DFT results

We ran MS2 on CuAgB2S4 (I-4) and found that its computed energy gap is 2.09 eV.
We ran r2SCAN on ordered Al0.5Ga0.5N (P3m1) (periodic 4/4 multilayer) and found that its computed energy gap is 2.92 eV.
We ran rev-vdW-DF2 on r-boron nitride (+2% uniaxial strain parallel to [11-20]) and found that its computed energy gap is 3.95 eV. In the lab, unstrained BN (3-layer polytype, R3m) shows an optical gap of 5.95 eV (8 K, micro-photoluminescence).
We ran HSE12s on the Zr-Cu-Ag compound ZrCuAg2 (I-4m2) and found that its computed energy gap is 0.00 eV.
We ran HSE06 on the indium bismuth sulfide InBiS2 (C2/m) and found that its computed energy gap is 0.00 eV.
When the gallium aluminum bismuth antimonide Ga3Al2Bi3Sb2 (C2) (ε_biax = +1.6% in the (001) plane) is calculated with HSE06, the computed energy gap is 0.00 eV.
We ran PBEsol on the sodium indium ruthenium hydride NaInRuH6 (P312) and found that its computed energy gap is 2.00 eV.
We ran AM05 on the cesium sodium lithium telluride CsNaLi2Te2 (P4mm) and found that its computed energy gap is 1.92 eV.
We ran mBJ on the cadmium zinc gallium oxide CdZnGa4O8 (R3m) (at the lattice parameters of CdZnIn4O8) and found that its computed energy gap is 2.12 eV.
We ran M11 on Sr2F2ClBr (P4mm) and found that its computed energy gap is 11.75 eV.
We ran r2SCAN on the beryllium cadmium oxide BeCdO2 (I-42d) (+2% uniaxial strain parallel to [100]) and found that its computed energy gap is 1.91 eV.
When W4Se5STe2 (P1) is calculated with HSE06+D3(BJ), the computed energy gap is 1.15 eV.
When the calcium indium selenide Ca2In2Se5 (P-3m1) is calculated with GW (G0W0 from r2SCAN), the computed energy gap is 1.44 eV.
We ran HSE06+D3(BJ) on SnPtS2SeTe (Cm) and found that its computed energy gap is 0.17 eV.
We ran r2SCAN on the molybdenum aluminum gallium antimonide Mo3AlGa2Sb3 (Fmm2) (ε_biax = -1.6% in the (100) plane) and found that its computed energy gap is 0.00 eV.
We ran SOGGA on CsLuScF7 (Amm2) and found that its computed energy gap is 5.45 eV.
When Zn3Al2S5Se (R3) (-0.5% biaxial strain in the (0001) plane) is calculated with EV93, the computed energy gap is 3.02 eV.
When AlB4N3P2 (R3m) (ε_biax = -2% in the (0001) plane) is calculated with LAK, the computed energy gap is 0.59 eV.
We ran optB86b-vdW on CdSiAsP (I212121) and found that its computed energy gap is 1.08 eV.
We ran HSE06 on the nickel tin nitride Ni3SnN (Pm-3m) (ε_biax = -1.5% in the (111) plane) and found that its computed energy gap is 0.00 eV.
When Ga2SiSe (I-42d) (+1% biaxial strain in the (100) plane) is calculated with HSE06, the computed energy gap is 1.67 eV.
We ran TPSSh on Au3TaSe4 (P-43m) and found that its computed energy gap is 1.15 eV.
When ordered PbGe0.5Si0.5 (P3m1) is calculated with HSE06, the computed energy gap is 0.00 eV.
We ran HSE06 on AlSiCN (P3m1) (+3% biaxial strain in the (11-20) plane) and found that its computed energy gap is 4.03 eV.
When CaYSeS (R3m) (+3.6% shear, axes [0001] and [1-100]) is calculated with optPBE-vdW, the computed energy gap is 0.00 eV.
When the Ta-Mn-Ru compound Ta2MnRu (Fm-3m) is calculated with HSE12, the computed energy gap is 0.00 eV.
We ran HSE06 on Nb (niobium) (Cccm) and found that its computed energy gap is 0.00 eV. Experimentally, Nb (phase not stated) has a band gap of 0 eV (a metal, no gap).
We ran AM05 on the Ti-Ag-Al compound Ti2AgAl3 (Cmmm) (ε_biax = +1.5% in the (010) plane) and found that its computed energy gap is 0.00 eV.
We ran rev-vdW-DF2 on Sn2TaSe4Te2 (C2/m) and found that its computed energy gap is 0.00 eV.
When MgInBr2Cl (P4/mmm) (+2% uniaxial strain along [110]) is calculated with HSE06, the computed energy gap is 3.54 eV.
When ScSbTi4O11 (Cm) is calculated with PBEsol, the computed energy gap is 1.71 eV.
When the Zr-V-Li compound ZrVLi (P4/nmm) (under 2.5 GPa pressure) is calculated with PBEsol+DMFT, the computed energy gap is 0.00 eV.